{"compound": "BaSnF4", "space_group": "P21, no. 4", "method": "DFT (PBE)", "mean atomic volume [A^3/atom]": 19.8}
{"compound": "Sr3In", "space_group": "Fm-3m", "method": "PW91", "mean atomic volume [A^3/atom]": 39.4}
{"compound": "W2S3Te", "space_group": "Imm2", "method": "optB88-vdW", "remark": "doubtful: it includes the strain energy of another functional's geometry", "heat of formation [eV atom⁻¹]": -0.74}
{"compound": "Mo3FeN4", "space_group": "P2/m, no. 10", "system": "under uniaxial strain of +1.5% in the [010] direction", "method": "RPBE", "electronic DOS in a window of about ±0.2 eV centered on the Fermi energy [states/eV per atom]": 0.593, "spin polarization near the Fermi level [%]": -0.52, "maximum local spin moment [μB]": 2.785}
{"compound": "Sr2TiRuO6", "space_group": "I4/m", "system": "+1.5% uniaxial strain along [001]", "method": "DFT (PBE)", "electronic DOS in a window of about ±0.2 eV centered on the Fermi energy [states/eV per atom]": 0.249, "spin polarization near the Fermi level [%]": -72.53, "maximum local spin moment [μB]": 1.292}
{"compound": "Zr4WC5", "space_group": "R-3m, no. 166", "system": "under uniaxial strain of +2.4% in the [0001] direction", "method": "DFT (PBEsol)", "mean atomic volume [A^3/atom]": 12.3}
{"compound": "K2PdC2", "space_group": "P-3m1, no. 164", "system": "+2.4% strain along the [0001] axis, no transverse cell relaxation", "method": "DFT (PBE)", "calculated electronic band gap [eV]": 1.53, "measured": "K2PdC2 (P-3m1): optical gap = 2.55 eV (at the absorption edge's inflection point, at an unstated temperature, by diffuse reflectance, on a powder)"}
{"compound": "SnI4", "space_group": "P-43m, no. 215", "method": "rev-vdW-DF2", "calculated electronic band gap [eV]": 0.48, "measured": "SnI4 (Pa-3): optical gap = 2.6 eV (film, UV-vis absorption)"}
{"compound": "InGa2AlAs4", "space_group": "Cm, no. 8", "method": "DFT (r2SCAN)", "⟨d⟩ from the As site to its 4 NNs [Å]": 2.506}
{"compound": "ordered Hg0.5Zn0.5S", "space_group": "R3m, no. 160", "method": "Stillinger-Weber (force field)", "lowest optical phonon frequency at Γ (imaginary shown as negative) [cm⁻¹]": 74.72}
{"compound": "cubic SrHfO3", "space_group": "Pm-3m", "method": "CHGNet 0.3.0 (machine-learned potential)", "mean atomic volume [A^3/atom]": 14.2}
{"compound": "CdSbScS4", "space_group": "I-4", "method": "DFT (PBE)", "electron effective mass [m_e]": 0.60}
{"compound": "CaCu5-type YCu5", "system": "(0001) biaxial strain, ε = -1%", "method": "DFT (PBEsol)", "mean atomic volume [A^3/atom]": 14.2, "measured": "unstrained YCu5 (P6/mmm): volume = 14.81 Å³/atom (diffraction)"}
{"compound": "WZrTiS6", "system": "2D slab", "method": "PBE+rVV10L", "workfunction [eV]": 5.51}
{"compound": "GaAl2N3", "space_group": "P63mc", "method": "DFT-LDA", "calculated electronic band gap [eV]": 3.39, "measured": "GaAl2N3 (alloy, P63mc): band gap = 4.87 eV (film, optical transmittance and reflectance)"}
{"compound": "GaAl2Sb3", "space_group": "Imm2, no. 44", "method": "AM05", "calculated minimum vertical band gap [eV]": 0.770}
{"compound": "HfSSe", "system": "2D slab, +1.6% uniaxial strain along the shortest lattice vector, other dimensions fixed", "method": "hybrid DFT (HSE06)", "ionization potential [eV]": 6.35}
{"compound": "ordered Hg0.375Zn0.625Se", "space_group": "Pm, no. 6", "system": "(001) biaxial strain, ε = +1%", "method": "DFT-LDA", "strain energy [meV/atom]": 1.624, "average of the two in-plane principal stresses (tension taken as positive) [GPa]": 1.076}
{"compound": "YSc2Al2N5", "space_group": "R3m, no. 160", "system": "(10-10) biaxial strain, ε = +0.75%", "method": "MACE-MPA-0+D3(BJ) (machine-learned potential)", "strain energy [meV/atom]": 1.560, "average of the two in-plane principal stresses (tension taken as positive) [GPa]": 3.071}
{"compound": "Li2TaNbO6", "space_group": "R-3, no. 148", "method": "MACE-MPA-0 (machine-learned potential)", "C44 [GPa]": 105.3}
{"compound": "Al6Se7", "space_group": "P21/m", "method": "PET-MAD-S 1.6 (machine-learned potential)", "remark": "without LO-TO splitting", "highest-frequency Γ mode without LO–TO splitting [cm⁻¹]": 415}
{"compound": "CsSi", "space_group": "I41/acd", "system": "+2.25% biaxial strain in the (100) plane, other dimensions held", "method": "DFT (PBE)", "electron effective mass [m_e]": 0.51}
{"compound": "Mg2Pt3Zn", "space_group": "R-3m, no. 166", "method": "DFT (PBE)", "heat of formation [eV atom⁻¹]": -0.66}
{"compound": "FeAl", "space_group": "Pm-3m, no. 221", "system": "at 2.5 GPa", "method": "DFT (r2SCAN)", "magnetic moment per atom [μB/atom]": 0.38}